First-principles data

formula, symmetry, system, experiment, method, result
MgAuIn, "Pnma, no. 62", -, -, "r2SCAN, from the optical spectrum", free-carrier plasma energy 5.76 eV
ZnNbOCl4, "Cm, no. 8", -, -, "r2SCAN, of the electrons alone", birefringence Δn 0.388; refr. index 2.042
NaGa2AlF6, "Fm-3m, no. 225", -, -, DFT-r2SCAN, average volume per atom 13 Å³ per atom
TbBiNb2O8, "C2, no. 5", -, -, DFT-r2SCAN, formation energy per atom -2.9 eV per atom
YInS2, "R-3m, no. 166", -, -, DFT-PBE, crystallographic density Dx 4.28 g/cm3; ΔE vs. competing phases 27 meV atom⁻¹; E_coh per atom 4.59 eV per atom
Li2CaTeI2, "R3m, no. 160", -, -, r2SCAN+rVV10 with independent particles and HSE06's gap, IPA optical dielectric constant 4.08; νd 16.9; variation of the optical absorption onset with polarisation 0.00 eV; linear absorption coefficient at a wavelength of 589 nm 0.00 per μm
In5Sn3, Pmma, -, -, DFT-r2SCAN, formation energy per atom 0.0 eV per atom
Zr2N, "P4_2/mnm, no. 136", -, -, DFT-r2SCAN, crystallographic density Dx 6.74 g/cm3; ΔE vs. competing phases -34 meV atom⁻¹; E_coh per atom 6.77 eV per atom; density of states at the Fermi level 0.44 per eV per atom
Na2NbWO5N, Pc, -, -, DFT-r2SCAN, electronic dielectric constant 5.54
cristobalite-like BPO4, -, -, volume 10.38 Å³/atom (diffraction), DFT-HSE06, average volume per atom 11 Å³ per atom
Zr5P3Te4, "P-3m1, no. 164", -, -, r2SCAN+rVV10, average volume per atom 24 Å³ per atom
K2IrSe6, "R-3, no. 148", -, -, r2SCAN+rVV10, flat-surface absorptance averaged over the solar spectrum 73 %; LSPR quality factor −ε′/ε″ (λ = 633 nm) 0.00; reflectance (633 nm) 27 %; light transmittance τv of a layer of thickness 200 nm under daylight illumination 2 %; reflectance difference between polarizations at 633 nm 3 points
HfZrSbI2, P3m1, -, -, r2SCAN+rVV10, crystallographic density Dx 7.04 g/cm3; E_coh per atom 4.39 eV per atom; density of states at the Fermi level 0.33 per eV per atom
half-Heusler LuPtSb, "F-43m, no. 216", -, -, DFT-r2SCAN, crystallographic density Dx 11.93 g/cm3; ΔE vs. competing phases -217 meV atom⁻¹; E_coh per atom 5.50 eV per atom
inverse spinel Zn2SnO4, "Imma, no. 74", -, -, DFT-r2SCAN, calculated min. direct gap 1.59 eV
Li3PH2, "R3c, no. 161", -, -, DFT-r2SCAN, average volume per atom 11 Å³ per atom
LiCoGa2, "Fm-3m, no. 225", -, -, anisotropic Eliashberg theory in PBEsol, Tc obtained by solving the anisotropic Eliashberg equations 0.4 K
corundum-type Mg4Ta2O9, -, "temperature: 300, bands: hse06, carriers: holes, doping: 19", -, derived from HSE06 and from r2SCAN's bands fitted to HSE06's (with spin-orbit coupling), calculated band gap including spin-orbit coupling 5.91 eV
TeO2, "P2_12_12_1, no. 19", -, -, the Bethe-Salpeter equation (on r2SCAN's bands), BSE-calculated electron–hole binding energy of the lowest-lying spin-singlet exciton 0.355 eV; energy of the first bright exciton relative to the lowest singlet exciton 0.000 meV; E(first non-dark singlet) − E(S1) 0.000 meV; total oscillator strength of the lowest bright exciton 1.82 per nm³; first bright exciton's oscillator strength in its most strongly absorbed polarisation 5.5 per nm³; exciton singlet–triplet splitting 310.8 meV
AgGeI3, "P6_322, no. 182", -, -, r2SCAN+rVV10, formation energy per atom -0.2 eV per atom
RbSrAs, "P-6m2, no. 187", -, -, r2SCAN+rVV10, formation energy per atom -0.7 eV per atom
TlTe2, "I4/mmm, no. 139", -, -, r2SCAN+rVV10, current spin polarization (I_maj − I_min)/(I_maj + I_min) 0.0 %; √⟨v_F²⟩ 14.25 10⁵ m/s; lowest Drude plasma frequency in any crystal direction 0.45 eV; ρ0λ 16.6 10⁻¹⁶ Ω m²; minimum ρλ over the transport axes 11.1 10⁻¹⁶ Ω m²; ρ × λ (worst-case axis) 893.8 10⁻¹⁶ Ω m²
K2(ClF4)(HF2), P4/mbm, -, -, DFT-HSE06, formation energy per atom -1.8 eV per atom
KSO2Cl, P21, -, -, DFT-HSE06, calculated min. direct gap 4.52 eV